Calculated properties

perovskite rubidium manganese fluoride in #221
functional: B3LYP
calculated smallest direct gap: 5.64 eV

K3CdB5O10 in P21/c, on the r2SCAN structure
functional: LC-ωPBE
calculated smallest direct gap: 11.41 eV

Cs2HgSn3Se8 in P212121
functional: r2SCAN+D3
calculated smallest direct gap: 1.46 eV
expt.: band gap = 1.96 eV (orthorhombic)

calcium zinc oxysulfide in #186, r²SCAN-relaxed geometry
functional: HSE06
calculated smallest direct gap: 4.04 eV
expt.: band gap = 3.7 eV (experimental value quoted from Sambrook et al. 2007)

Sr2ZnSn2OS6 in #113, r²SCAN-relaxed geometry
functional: GLLB-SC
calculated smallest direct gap: 3.67 eV
expt.: band gap = 3.52 eV

cooperite (platinum(II) sulfide), r²SCAN-relaxed geometry
functional: CAM-B3LYP
calculated smallest direct gap: 4.76 eV
expt.: band gap = 0.64 eV (thermal gap)

sodium oxide in #225
functional: LDA
calculated smallest direct gap: 2.20 eV

barium nickel tantalate in #164
functional: r2SCAN+rVV10
calculated smallest direct gap: 3.17 eV

SnP2S6 in #146, using the r2SCAN-rVV10 relaxed structure
functional: PBE0
calculated smallest direct gap: 3.06 eV

B1 manganese(II) oxide
functional: PBE0
calculated smallest direct gap: 4.34 eV

potassium trihydrogen selenite in #60, using the r2SCAN-rVV10 relaxed structure
functional: evGW0
calculated smallest direct gap: 7.97 eV
expt.: optical gap = 4.88 eV (single crystal, 293 K, optical absorption edge)

rock-salt AgBr in Fm-3m, on the r2SCAN structure
functional: r2SCAN0
calculated smallest direct gap: 4.87 eV
expt.: AgBr (phase not stated): smallest direct gap = 4.44 eV (4.2 K, exciton peak plus binding energy, optical absorption)